Computed values

LiMgPtSn in F-43m, cubic / r2SCAN+rVV10 / volume: 16.5 Å³ per atom [measured: volume = 16.36 Å³/atom (diffraction)]
F/Ge₂/H slab under 2.5% compressive strain with an electron density of 1.5×10¹³ cm⁻² / LDA (rigid bands) / Stark shift of the gap: 22 meV
ordered Cs₀.₅Li₀.₅F in C2/c, monoclinic / r2SCAN / net moment: 0.00 μB per atom
BaCaH4 in Pmc21 / rev-vdW-DF2 / energy of formation: -0.59 eV per atom
pyrite-type Ir₃Te₈ in R-3, rhombohedral / r2SCAN / net moment: 0.00 μB per atom
K2Pd7Sb2 in P321 / r2SCAN+rVV10 / volume: 26.0 Å³ per atom
AlHgO₉P₃ in P-6c2, hexagonal / DD-r2SCANH with spin-orbit coupling / calculated band gap: 5.77 eV
calcium dialuminate (CaAl₄O₇) in C2/c, monoclinic / r2SCAN+rVV10 / net moment: 0.00 μB per atom
marcasite ruthenium diphosphide(010) / r2SCAN+rVV10 / surface energy: 2.00 J/m²
Ba2GdAlO5 in P21/m / r2SCAN / largest atomic moment: 6.81 μB / magnetisation: 0.00 T / lead of parallel spins over the best other order: -1 meV per magnetic atom
PdSe in R-3m / r2SCAN+rVV10 / energy of formation: -0.20 eV per atom
BN: monolayer hexagonal BN with 2 C and 1 Si added, and 1 B and 1 N removed, structure abffad / r2SCAN / energy from the start: -2.79 eV
CaThIr in Cmcm, (010) surface / r2SCAN+rVV10 / work function: 2.79 eV
C₂Nb₃S₂ in P-3m1, trigonal / r2SCAN / energy of formation: -0.87 eV per atom
ScGa2AlO6 in Pna21 / r2SCAN / net moment: 0.00 μB per atom
In in Si(001) at −1% strain under Cl at Δμ = −0.56 eV / r2SCAN / surface energy: 0.990 J/m² / clearing potential: -0.983 eV / distance to a phase boundary: 0.42 eV
indium tellurate (In₂TeO₆) in P312, trigonal / r2SCAN+rVV10 / net moment: 0.00 μB per atom
SnSe, doped with 10^18.2 cm⁻³ Na, grown at 400 °C with anion share 1 / HSE (33% exact exchange) defect energies in mass action / log10 of the holes per cm³: 18.62 / log10 of the compensating charge per cm³: 12.95 / log10 of the solubility per cm³: 19.25 / supersaturation: -0.217 eV
Ca₂GaPd₃ in R-3m, rhombohedral / r2SCAN / volume: 18.7 Å³ per atom
Ca2MgS3 in P2/m / HSE06 / calculated least direct gap: 3.79 eV
Al₄Hf₃S₁₂ in C2/m, monoclinic / r2SCAN+rVV10 / energy of formation: -1.34 eV per atom
I₂NbTe₂ in C2/m, monoclinic / vdW-DF-cx / density: 6.30 g/cm³ / energy above competing phases: 29 meV/atom
LiAlTe2 in P-4m2 / r2SCAN+rVV10 / density: 4.10 g/cm³ / cohesive energy: 3.40 eV/atom
ZnPdSb2F16 in P-1 / r2SCAN+rVV10 / calculated least direct gap: 2.18 eV